First-principles data

formula, space group, system, theory, remark, magnetic moment [Bohr magnetons per atom], experiment
manganese(II) titanate-I, -, "biaxial ε∥ = -3%, (0001) plane", PBE, -, 0.00, -
cubic NiTiF₆, Fm-3m, -, WC, -, 0.25, -
MgNiS2, Fd-3m, on the lattice of MnNiS2, LDA, doubtful, 0.11, -
monoclinic CuNi₃Fe₈O₁₆, C2, -, PBE+U, -, 0.04, -
TiVO4, Cmmm, -, RPBE, -, 0.17, -
rhombohedral SrBiFeMnO₆, R3, -1.5% axial strain in the [0001] direction, LDA, -, 0.79, -
orthorhombic TlFeTiO₄, Pnma, -, r²SCAN, -, 0.00, -
hexagonal BaSr₂Mn₃O₉, P6₃/mmc, -, PBE+U, -, 0.00, -
ZnNi₂O₄ spinel, -, "AFM, alternating (001) planes", revPBE, -, 0.00, -
monoclinic Li₇Cr₅O₁₂, C2/m, -, PBE+U, -, 0.54, -
orthorhombic RuCoAl, Cmcm, -, PBE, -, 0.68, -
triclinic La₂NiSiO₆, P-1, -, PW91, -, 0.20, -
D019 Fe₃Sn, P6₃/mmc, -, r²SCAN, -, 1.96, "net moment 1.7 μB/atom (at 2 K, by SQUID magnetometry, on a single crystal)"
orthorhombic ordered Na₀.₅Li₀.₅CrF₄, Immm, -, PBEsol, -, 0.50, -
CoPd3, P4/mmm, at 4 GPa, PBEsol, -, 0.70, "CoPd3 (alloy, Fm-3m) at ambient pressure: saturation moment per atom 0.85 μB (magnetic induction)"
hexagonal ZrFeP, P-62m, -, PBE, -, 0.39, -
rhombohedral RuBiFe₂O₆, R3, -, PBEsol, not the ground state, 0.69, -
Fe, I4/mmm, +2.4% biaxial strain in the (001) plane, LDA, -, 0.00, "Fe (bct, I4/mmm): saturation moment per atom 2.2 μB (40 K, 0.8 nm film on MgO(001), Au capped, polarised neutron reflection)"
hexagonal ZrFe₆Ge₆, P6/mmm, "biaxial ε∥ = +1.2%, (11-20) plane", r²SCAN, -, 1.13, -
IrCo2, Immm, "+4.5% biaxial strain in the (010) plane, other dimensions held", PBE, -, 0.00, -
orthorhombic FeGeSi, Ima2, "[001], [100] shear strain component = +1.8%", PBE, -, 0.34, -
Fe5Sn2As, Pbam, -, PBE, -, 1.31, -
MnP2O7, P63/m, spins alternating (0001) planes, PBE+U, -, 0.00, -
monoclinic Li₂V₃InO₈, C2/m, -, PBE+U, -, 0.29, -
hexagonal Y₃TiO₆, P-62m, "biaxial ε∥ = +1%, (0001) plane", PBEsol, -, 0.08, -
rhombohedral PdFe, R-3m, -, r²SCAN, -, 1.64, "Fe0.5Pd0.5 (alloy, Fm-3m): saturation moment per atom 1.604 μB"
orthorhombic ZrNbMn, Imma, -0.8% axial strain in the [001] direction, PW91, -, 0.09, -
Sr2RuSnO6, I4/m, +2.4% uniaxial strain along [100], vdW-DF-C09, not the ground state, 0.20, -
hexagonal MoReS₄, P-6m2, keeping the MoReSe₄ lattice, LDA, -, 0.00, -
Fe3Si, Pm-3n, -, PW91, -, 1.50, "Fe3Si (D0_3, Fm-3m): saturation moment per atom 1.27 μB (6.5 K, bulk, prepared at 800 C)"
tetragonal ordered CoGe₀.₄Si₀.₆, P4/mmm, P = 8 GPa, rev-vdW-DF2, -, 0.24, -
monoclinic FeCo₃Ge₂O₈, C2/m, -, r²SCAN, -, 0.07, -